trigonal Al3P2N (P3m1) by PET-OMat-S (machine-learned potential) -> lowest optical phonon at the zone centre (negative if imaginary) 90.18 cm⁻¹
zinc-blende aluminum phosphide (F-43m), +0.8% biaxial strain in the (110) plane by PET-OMAD-S (machine-learned potential) (remark: without LO-TO splitting) -> highest zone-center phonon frequency 427 cm-1; vs experiment: unstrained AlP (zincblende, F-43m): zone-centre TO phonon 54.5 meV
SiC (Cmmm) by r2SCAN+D3(BJ) -> lattice constant a 3.790 Å, lattice constant b 9.627 Å, lattice constant c 3.141 Å, density 2.324 g/cm³, mean distance to the nearest neighbour 1.620 Å, shortest distance from C to its first shell of neighbours 1.370 Å; vs experiment: SiC (α, P63mc): density 3.17 g/cm³ (ceramic, sintered with B and Al additions, about 99% dense)
sinoite (disilicon dinitride oxide), at 1.5 GPa by PET-OMat-S (machine-learned potential) -> volume 12 Å³/atom; vs experiment: Si2N2O (Cmc21) at ambient pressure: volume 11.82 Å³/atom (diffraction)
zinc-blende CdTe (F-43m) by r²SCAN -> mean electron effective mass 0.09 m_e; vs experiment: electron mass 0.11 m_e (zincblende, 300 K)
cubic silver (Ag) (Im-3m) by PET-MAD-S 1.6 (machine-learned potential) -> energy relative to the fcc structure 35.91 meV/atom
rhombohedral WVHfC2 (R3m) by PBEsol -> density of states within about 0.2 eV of the Fermi level 0.318 states/eV per atom, shear modulus (Hill average) 155.4 GPa, Young's modulus (Hill average) 387.2 GPa, elastic constant C11 465.3 GPa, elastic constant C12 111.0 GPa, elastic constant C13 163.2 GPa
nickeline (NiAs) (P63/mmc), -1% biaxial strain in the (0001) plane by PBEsol -> strain normal to the (0001) plane 0.986 %
bcc zirconium by PBEsol -> density 6.942 g/cm³, mean distance to the nearest neighbour 3.049 Å, lattice constant a 3.521 Å, shortest distance from Zr to another atom 3.049 Å; vs experiment: density 6.45 g/cm³ (β, high-temperature phase, first solid formed on freezing), a = 3.609 Å (β, bcc, above 863 C)
β-molybdenum disilicide by r²SCAN -> volume 13 Å³/atom; vs experiment: MoSi2 (I4/mmm): volume 13.42 Å³/atom (diffraction)
hcp Cd (P63/mmc), +1.6% uniaxial strain along [0001] by PBEsol -> lowest optical phonon at the zone centre (negative if imaginary) 35.08 cm⁻¹, resistivity from phonons at 300 K (in the basal plane) 11.41 μΩ cm, resistivity from phonons at 300 K (along c) 18.37 μΩ cm, electron-phonon coupling constant λ 0.800, electrons' mean free path at 300 K 9.636 nm; vs experiment: unstrained Cd (P63/mmc): resistivity 6.9 μΩ cm (in the basal plane, heading says room temperature, text says near 0 C), resistivity 7.73 μΩ cm (along c, 273 K), electron–phonon coupling constant 0.4 (empirical, from tunnelling, Tc and specific heat)
c-boron arsenide, at 10 GPa by PBEsol -> theoretical band gap 1.0 eV; vs experiment: BAs (cubic (zinc blende), F-43m) at ambient pressure: band gap 1.82 eV (single crystal, 300 K, UV-visible absorption)